First-principles data

Formula & Space group & Case & Method & Remark & Theoretical E$_{gap}$ [eV] & experiment \\
\hline
rosiaite-type PbSb$_{2}$O$_{6}$ & - & - & DD-r²SCANH with spin-orbit coupling & - & 4.18 & band gap 3.54 eV (powder, UV-vis diffuse reflectance) \\
La2 Sr1 Te4 & I-42d, No. 122 & - & DFT-HSE06 & - & 1.89 & - \\
CdZn3S4 & I-42m & - & DFT-HSE06 & - & 2.94 & Cd0.25Zn0.75S (alloy, P63mc): band gap 3.2 eV (film, optical absorption) \\
Ba1 N2 Ti1 & P4/nmm, No. 129 & - & r²SCAN+rVV10 & - & 0.98 & - \\
Ca2 O1 Sb2 Sr2 & I4/mmm, No. 139 & - & DFT-r2SCAN & - & 1.21 & - \\
AgHg2AlSe4 & I-4 & - & DFT-HSE06 & - & 0.89 & - \\
zinc blende ZnSe & - & - & DD-RSH-CAM with spin-orbit coupling & - & 2.98 & band gap 2.7 eV (p-type) \\
cubic BaSnO3 & Pm-3m & - & DFT-HSE06 & - & 2.61 & band gap 3.0 eV (cubic perovskite, indirect, approximate) \\
Ba2 La1 O6 Sb1 & R-3, No. 148 & - & DD-r²SCANH with spin-orbit coupling & - & 7.09 & - \\
Cd2 Hg1 O3 & C2/m, No. 12 & - & DFT-HSE06 & - & 1.38 & - \\
C1 Hf2 N4 & P-3m1, No. 164 & - & DFT-HSE06 & - & 3.56 & - \\
P8 Sr5 & C2/m, No. 12 & start: r²SCAN & GW (G0W0 from r²SCAN) & - & 2.10 & - \\
C1 Cl2 F2 & Fdd2, No. 43 & - & DFT-HSE06 & - & 7.31 & - \\
O7 Ta2 Zr1 & Pa-3, No. 205 & - & DFT-HSE06 & - & 5.61 & - \\
Ge1 Ni1 Sc1 & Pnma, No. 62 & - & r²SCAN+rVV10 & - & 0.00 & - \\
Al3 Zr5 & I4/mcm, No. 140 & - & DFT-r2SCAN & - & 0.00 & - \\
Cr2 Mn1 S2 Se2 & F-43m, No. 216 & - & DFT-HSE06 & - & 1.50 & - \\
Tl2MoO4 & C2 & - & r²SCANh & - & 4.19 & - \\
ZnMn2O4 & I41/amd & - & DFT-HSE06 & - & 3.00 & band gap 1.7 eV (spinel, p-type) \\
Cd2 Ge2 K2 O7 & P-31m, No. 162 & - & PBE0 & - & 4.38 & - \\
Bi1 Ga1 O3 & Pcca, No. 54 & - & DD-r²SCANH with spin-orbit coupling & - & 3.61 & - \\
Cl1 Sb2 Te1 & R-3m, No. 166 & - & DFT-HSE06 & without spin-orbit coupling & 0.15 & - \\
Ag2 P3 & C2/m, No. 12 & - & DFT-HSE06 & - & 1.02 & - \\
Co3 Si1 & P6$_{3}$/mmc, No. 194 & - & DFT (LDA) & - & 0.00 & Co3 Si1 (phase not stated): band gap 0 eV (metallic, no gap) \\